DFT results

Crystal & Space group & System & Theory & Remark & Result & experiment \\
\hline
Sr$_2$Pd$_4$In$_3$Ga & P-4m2 & substitutional Y on the Sr site, 1 in every 8 substituted & GGA-PBEsol & - & energy of substitution 0.2 eV & - \\
AgIBr$_2$ & C2/m & - & GGA-PBEsol & doubtful & directional harmonic mean hole mass ⟨1/m$_h$*⟩⁻¹ 0.781 m₀ & - \\
Mg$_2$CdHgTe$_4$ & P3m1 & substitutional Bi on the Hg site, 1 in every 4 substituted & WC & doubtful: the moment doesn't fit the electron count, so bands are partly filled on this k-mesh & M$_{tot}$ per cell 0.667 Bohr magnetons; largest on-site spin moment 0.354 Bohr magnetons & - \\
BaPt$_2$Al$_2$ & P4/nmm & (100) face, d$_{slab}$ = 4.4 Å & PBEsol+SOC & - & N(E) within ~0.2 eV of E$_F$ 0.420 states/eV per atom & - \\
Ba$_2$HgO$_2$Br$_2$ & C2/m & (010) face, d$_{slab}$ = 6.4 Å & r²SCAN & - & VBM depth below vacuum 5.0 eV & - \\
Pt2Au2Cu3 & P-1 & (100) surface, 8.1 Å film & LDA & - & work function 5.4 eV & - \\
zinc-blende ZnPo & - & neutral vacant Po site, Zn-rich limit, 32-atom supercell & HSE & doubtful: it includes the strain energy of another functional's geometry & formation energy 2.6 eV & - \\
Sc$_6$NiGa$_5$ & Cmmm & (010) face, d$_{slab}$ = 20.8 Å & LDA & doubtful: the result may have an error that comes from the set-up or the analysis & work function 4.0 eV & - \\
Sr$_2$La$_4$Sn$_3$O$_2$ & I4/mmm & (101) face, d$_{slab}$ = 14.5 Å & GGA-PBEsol & - & calculated E$_g$ 0.0 eV & - \\
MgCd$_3$Te$_4$ & Amm2 & substitutional Bi on the Cd site (site 1 of 2), x_Bi = 8.33% & MGGAC & - & M$_{tot}$ per cell 1.036 Bohr magnetons; largest on-site spin moment 0.370 Bohr magnetons & - \\
HfNbZn$_2$ & P4/mmm & neutral vacant Hf site, 32-site supercell, all Δμ = 0 relative to the elemental phases & HSE & doubtful: it includes the strain energy of another functional's geometry & formation energy 2.9 eV & - \\
yttrium hexaboride (YB$_6$) & Pm-3m & (110) face, d$_{slab}$ = 5.8 Å & HISS & - & N(E) within ~0.2 eV of E$_F$ 0.299 states/eV per atom & - \\
L12 Fe$_3$Ge & - & - & LDA & - & N(E) within ~0.4 eV of E$_F$ 0.934 states/eV per atom; spin polarisation near the Fermi level -52.39 %; largest on-site spin moment 2.230 Bohr magnetons & ordered moment 2.2 μB (for Fe, magnetization and Mossbauer spectroscopy) \\
ScZr$_3$O & Pm-3m & substitutional Ti on the Sc site, 1 in every 8 substituted & LDA & - & N(E) within ~0.4 eV of E$_F$ 0.977 states/eV per atom & - \\
Pd$_3$AuSb$_8$ & R-3 & (0001) face, d$_{slab}$ = 11.3 Å & GGA-PBEsol & - & work function 4.4 eV & - \\
Cs$_5$CuSb$_2$ & R-3m & (11-20) face, d$_{slab}$ = 9.5 Å & HSE03 & - & electron affinity (EA) 1.8 eV & - \\
Sn2CdSeTe2 & C2 & - & r²SCAN & - & N(E) within ~0.4 eV of E$_F$ 0.175 states/eV per atom & - \\
indium bismuthide (InBi) & I4/m & - & GAM & - & N(E) within ~0.2 eV of E$_F$ 0.550 states/eV per atom & - \\
Ag$_2$In$_5$ & I4/mmm & substitutional Al on the In site (site 2 of 3), 1 in every 25 substituted & LDA & - & N(E) within ~0.4 eV of E$_F$ 0.396 states/eV per atom & - \\
NaCaCrH$_6$ & F-43m & neutral vacant Ca site, 36-site supercell, all Δμ = 0 relative to the elemental phases & GGA-PBEsol & - & formation energy 5.5 eV & - \\
tetragonal molybdenum digermanide & - & substitutional Pb on the Mo site, 1 in every 9 substituted & r2SCAN+rVV10 & - & N(E) within ~0.4 eV of E$_F$ 0.297 states/eV per atom & - \\
Mo3GeSi5 & Imm2 & (010) surface, 4.8 Å film & GGA-PBEsol & - & N(E) within ~0.2 eV of E$_F$ 0.892 states/eV per atom & - \\
Sr$_5$MgZn$_2$ & Fmmm & substitutional Ba on the Sr site (9-fold site), 1 in every 20 substituted & HSE & - & energy of substitution 0.1 eV & - \\
V5Mo2 & C2/m & - & HSE & doubtful: it includes the strain energy of another functional's geometry & ΔE$_f$ -0.1 eV per atom & - \\
Sc$_2$Rh$_4$Pt$_2$B & I4/mmm & (101) face, d$_{slab}$ = 9.2 Å & HSE & - & work function 4.7 eV & - \\
YCo$_4$Sn$_2$Ge$_4$ & I-42m & (001) face, d$_{slab}$ = 12.5 Å & LDA & - & work function 5.0 eV & - \\
CuPtSb & F-43m & (110) surface, 8.6 Å film & HSE & - & N(E) within ~0.2 eV of E$_F$ 0.400 states/eV per atom & - \\
Pt$_5$PdCo$_5$Ni & Cm & - & r²SCAN & doubtful: the cells may be in different spin or electronic states, so their differences needn't come from the stated change & V/N 13 Å^3/atom & - \\
Ag$_3$ScAl$_2$O$_6$ & C2/m & - & GGA-PBEsol & - & compression modulus 157 GPa & - \\
Ba$_2$Pb$_2$Hf$_3$ZrO$_{12}$ & P-4m2 & - & LDA & - & calculated E$_g$ 2.9 eV & - \\
Ba$_2$ZrMoO$_6$ & I4/mmm & - & r²SCAN & - & length of lattice vector a 5.847 Å; c 8.268 Å & - \\
SrInClBr$_2$ & P2$_1$/m & - & GGA-PBEsol & without LO-TO splitting & ω$_{max}$(Γ) 185 cm^-1 & - \\